| Formula | Symmetry | System | Method | Remark | Highest zone-center phonon frequency [cm-1] | experiment |
|---|---|---|---|---|---|---|
| monoclinic In$_{6}$P$_{5}$As | Cm | - | PET-OMAD-S (machine-learned potential) | without LO-TO splitting | 329 | - |
| zinc-blende CuCl | F-43m | +4.5% uniaxial strain along [110], other dimensions held | GFN1-xTB (tight binding) | without LO-TO splitting | 205 | unstrained CuCl (F-43m): highest zone-centre phonon = 166 cm⁻¹ (4.2 K, inelastic neutron scattering) |
| ZrSe2 | P-3m1 | - | PBE+D3(BJ) | without LO-TO splitting | 249 | - |
| akimotoite (MgSiO$_{3}$) | - | ε_[0001] = -2%, uniaxial | PBEsol | without LO-TO splitting | 788 | unstrained MgSiO3 (R-3): highest zone-centre phonon = 802 cm⁻¹ (powder, 293 K, Raman spectroscopy) |
| cubic SrTiO$_{3}$ | - | - | PBE+D2 | without LO-TO splitting | 531 | highest zone-centre phonon = 546 cm⁻¹ (cubic perovskite, earlier experimental reports) |
| rhombohedral PbSnI$_{4}$ | R$\bar{3}$m | - | LDA | without LO-TO splitting | 153 | - |
| CuPt-ordered Ga$_{2}$PAs | R3m | - | PET-OMat-S (machine-learned potential) | without LO-TO splitting | 337 | - |
| A-La$_{2}$O$_{3}$ | - | (11$\bar{2}$0) in-plane biaxial strain of -4.5% | PBEsol | without LO-TO splitting | 460 | unstrained La2O3 (P-3m1): highest zone-centre phonon = 408 cm⁻¹ (single crystal, Raman spectroscopy) |
| cubic ScCd | Pm$\bar{3}$m | using the AuCd cell parameters | PBEsol | without LO-TO splitting | 226 | - |
| monoclinic AlB$_{6}$N$_{4}$As$_{3}$ | Cm | - | GFN1-xTB (tight binding) | without LO-TO splitting | 1008 | - |
| TiSiO4 | F-43m | +1.5% biaxial strain in the (001) plane, other dimensions held | PBE | without LO-TO splitting | 1007 | - |
| A15 Ti$_{3}$Ir | - | - | PBE | without LO-TO splitting | 318 | - |
| GaIn2Sb2As | P3m1 | - | MACE-MPA-0 (machine-learned potential) | without LO-TO splitting | 200 | - |
| orthorhombic KScSTe | Pmm2 | - | PET-OMAD-S (machine-learned potential) | without LO-TO splitting | 315 | - |
| FeNiTi2O6 | R3 | - | SevenNet-0 (machine-learned potential) | without LO-TO splitting | 601 | - |
| cubic ThO$_{2}$ | Fm$\bar{3}$m | (001) in-plane biaxial strain of +2% | r²SCAN | without LO-TO splitting | 461 | unstrained ThO2 (Fm-3m): highest zone-centre phonon = 465.7 cm⁻¹ (Raman) |
| tetragonal Nb$_{2}$CN | P4/mmm | - | PET-OMAD-S (machine-learned potential) | without LO-TO splitting | 555 | - |
| hexagonal Cd$_{2}$InGaO$_{5}$ | P6$_{3}$/mmc | - | SevenNet-l3i5 (machine-learned potential) | without LO-TO splitting | 545 | - |
| tetragonal KLaZr$_{2}$O$_{6}$ | P4/mmm | - | MACE-MPA-0 (machine-learned potential) | without LO-TO splitting | 761 | - |
| monoclinic Ga$_{6}$SbPTe$_{4}$ | C2/m | - | PET-MAD-S 1.6 (machine-learned potential) | without LO-TO splitting | 201 | - |
| orthorhombic HfGeO$_{4}$ | P2$_{1}$2$_{1}$2 | - | PBEsol | without LO-TO splitting | 770 | - |
| InN | - | (0001) in-plane biaxial strain of +3% | PBEsol | without LO-TO splitting | 531 | InN (F-43m): highest zone-centre phonon = 457 cm⁻¹ (film, Raman scattering) |
| Li2PdIn | F-43m | - | PW91 | without LO-TO splitting | 379 | - |
| rhombohedral PbGeSSe | R3m | - | MACE-MPA-0 (machine-learned potential) | without LO-TO splitting | 192 | - |